B3LYP predicts that monoclinic SnGa4S7 (Pc, monoclinic) has an E_f of -0.77 eV atom⁻¹.
HSEsol gives NiAs-type PbPt an E_f of -0.35 eV atom⁻¹. Experiment gives it a formation enthalpy of -69 kJ/mol (give or take 0.034, by direct synthesis calorimetry).
PBE predicts that hexagonal tungsten tetraboride (P63/mmc, hexagonal) has an E_f of -0.24 eV atom⁻¹.
BLYP predicts that gallium monophosphide has an E_f of -0.45 eV atom⁻¹. Experimentally, GaP (F-43m) has a formation enthalpy of -102.5 kJ/mol (cubic, 298 K).
HSE06 predicts that AlNb2C MAX phase has an E_f of -0.66 eV atom⁻¹.
MS2 gives sursassite Mn2Al3Si3O14H3 an E_f of -2.41 eV atom⁻¹.
BLYP predicts that tetragonal lead(II) titanate (remark: it relaxed far from the starting structure) has an E_f of -2.44 eV atom⁻¹. As measured, it has a formation enthalpy of -1195 kJ/mol, or -2.4765 eV/atom (298 K).
PBE predicts that omeiite (OsAs2) (Pnnm) has an E_f of -0.21 eV atom⁻¹.
vdW-DF3-opt2 gives cubic potassium hexaboride (Pm-3m, cubic) an E_f of -0.05 eV atom⁻¹.
BEEF-vdW, with its ensemble's spread gives NaCl-type sodium hydride an E_f of -0.23 eV atom⁻¹. In experiments on it, the formation enthalpy is -56.6 kJ/mol (NaCl type, 298 K).
HSE06+D3 predicts that A15 Zr3Au (Pm-3n) has an E_f of -0.38 eV atom⁻¹.
PBE0 gives orthorhombic ZnEu2BaO5 (Pnma, orthorhombic) an E_f of -2.60 eV atom⁻¹.
revTPSS predicts that trigonal Bi2Ba3TeO9 (P-3c1, trigonal) has an E_f of -1.99 eV atom⁻¹.
r2SCAN predicts that zinc-blende CdS (F-43m) has an E_f of -0.81 eV atom⁻¹. When it is measured, the formation enthalpy is -148 kJ/mol (give or take 0.022, at 298 K, by oxide melt solution calorimetry).
HSE06+D3 predicts that IrSi3 (P63mc) has an E_f of 0.01 eV atom⁻¹.
PBE predicts that full-Heusler SnTiRu2 has an E_f of -0.55 eV atom⁻¹.
revTPSS predicts that SrFe2As2 (I4/mmm) has an E_f of -0.56 eV atom⁻¹.
LDA gives zircon erbium vanadate an E_f of -3.37 eV atom⁻¹.
rVV10 predicts that monoclinic tungsten(IV) chloride (C2/m, monoclinic) has an E_f of -1.05 eV atom⁻¹. In experiments on it, the formation enthalpy is -443.1 kJ/mol (298 K).
r2SCANh gives green phase Gd-211 an E_f of -2.93 eV atom⁻¹.
r2SCANh predicts that orthorhombic InGdBa2Te5 (Cmc21, orthorhombic) has an E_f of -1.62 eV atom⁻¹.
BLYP gives tetragonal SrC2 (I4/mmm) an E_f of -0.20 eV atom⁻¹. When SrC2 (I4/mmm) is measured, the formation enthalpy is -84.5 kJ/mol (tetragonal, 298 K).
RPA predicts that hexagonal Pt2B (P63/mmc, hexagonal) (on the r2SCAN structure) has an E_f of -0.16 eV atom⁻¹.
BEEF-vdW gives α-potassium acid fluoride an E_f of -2.34 eV atom⁻¹. When it is measured, the formation enthalpy is -920.1 kJ/mol (tetragonal, 298 K).